Computed values

HSEsol run on rock-salt indium mononitride (space group No. 225) finished: volume = 12 Å³ per atom [experimental value: InN (P63mc): volume 15.39 Å³/atom (diffraction)]
PET-OMat-S+D3(BJ) (machine-learned potential) run on Mg₂HgCdSe₄ (space group No. 143) finished: bulk modulus = 49 GPa
DFT (PBEsol) run on ruthenia (RuO₂) (space group No. 12) finished: density of states within about 0.2 eV of the Fermi level = 0.537 states/eV per atom, shear modulus (Hill average) = 62.97 GPa, Young's modulus (Hill average) = 169.9 GPa, Poisson's ratio (Hill average) = 0.349, longitudinal speed of sound in a polycrystal = 6.371 km/s, transverse speed of sound in a polycrystal = 3.066 km/s
DFT (PBEsol) run on Sr2NiI (space group P21/m) finished: mean distance from the Ni site to its 9 nearest neighbours = 3.003 Å
r2SCAN meta-GGA run on AgCu₈ (space group No. 162), +1% strain along the [11̄00] axis, no transverse cell relaxation finished: energy relative to the unstrained cell = 0.752 meV/atom, uniaxial stress, positive in tension = 2.474 GPa
HSE06 hybrid DFT run on ordered Si₀.₅Sn₀.₅ (space group No. 164) (remark: without LO-TO splitting) finished: highest zone-center phonon frequency = 465 cm⁻¹
HSE06 hybrid DFT run on RbNaPb₂Bi₂ (space group No. 156), fixed RbNaPb₂Sb₂ cell (remark: doubtful: the gap is so narrow that the bands may be crossed or inverted) finished: computed band gap = 0.1 eV
HSE06 hybrid DFT run on VTi2Si2C5 (space group P3m1), -1.5% biaxial strain in the (11-20) plane finished: computed band gap = 0.0 eV
PET-OMAD-S (machine-learned potential) run on Ta₂NbSiC₄ (space group No. 156) finished: elastic constant C44 = 51.92 GPa, Poisson's ratio (Hill average) = 0.344, longitudinal speed of sound in a polycrystal = 6.031 km/s, transverse speed of sound in a polycrystal = 2.941 km/s, elastic Debye temperature = 417.6 K
DFT-LDA run on Si₂CO₆ (space group No. 5), (001) in-plane biaxial strain of +1% finished: computed smallest direct gap = 6.192 eV
PET-MAD-S 1.6+D3(BJ) (machine-learned potential) run on ScBr₂I (space group No. 12) finished: volume = 33 Å³ per atom
MACE-MPA-0 (machine-learned potential) run on Co2AgAl (space group P4/mmm) finished: formation energy = 0.1 eV per atom
HSE06 hybrid DFT run on Pd₄In₃Sn₃ (space group No. 13) finished: computed band gap = 0.0 eV
DFT (PBEsol) run on CuAsN2 (space group I-42d), on the lattice of CuPN2 (remark: doubtful) finished: hole mass (harmonic mean over directions) = 0.737 m_e
PBEsol+SOC run on HfV (space group No. 221), parallel magnetic moments finished: density of states within about 0.4 eV of the Fermi level = 1.631 states/eV per atom, largest spin moment on one atom = 1.327 μB, largest orbital moment on one atom, in size = 0.113 μB
r2SCAN meta-GGA run on Cu₂GaVS₄ (space group No. 82) finished: density = 4.173 g/cm³, mean distance to the nearest neighbour = 2.295 Å, lattice constant a = 5.300 Å, lattice constant c = 10.65 Å, mean distance from the V site to its 4 nearest neighbours = 2.316 Å
rev-vdW-DF2 run on PdSnSe₄ (space group No. 14) (remark: doubtful: it relaxed to a cell whose proportions differ from the given one's by over 8%; without LO-TO splitting) finished: highest zone-center phonon frequency = 200 cm⁻¹
r²SCAN+rVV10 run on HfTeSe₄ (space group No. 10) finished: volume = 27 Å³ per atom
HSEsol run on CaMg₅As₄ (space group No. 164) finished: mean electron effective mass = 0.33 electron masses
r²SCAN+D3(BJ) run on PtSeS (space group No. 6), Pm site ordering, fraction of unlike pairs = 50% finished: computed smallest direct gap = 0.869 eV
r²SCAN+rVV10 run on CuSnBi (space group I4mm) (remark: doubtful: the k-mesh, or the interpolation on it, may be too coarse) finished: lattice constant a = 3.269 Å, lattice constant c = 12.95 Å, mean distance from the Cu site to its 12 nearest neighbours = 3.015 Å
HSE06 hybrid DFT run on TaW₂N₃ (space group No. 155), fixed TaV₂N₃ cell finished: bulk modulus = 634 GPa
DFT (PBEsol) run on Ir₂PtNi (space group No. 25) finished: longitudinal speed of sound in a polycrystal = 5.138 km/s, transverse speed of sound in a polycrystal = 2.766 km/s, elastic Debye temperature = 386.3 K
r²SCAN+D3(BJ) run on WMoAs₂Br₂ (space group No. 156) finished: lattice constant a = 3.277 Å, lattice constant c = 13.18 Å, density = 7.983 g/cm³, mean distance to the nearest neighbour = 2.565 Å, shortest distance from Mo to its first shell of neighbours = 2.553 Å, longest distance from Mo to its first shell of neighbours = 2.586 Å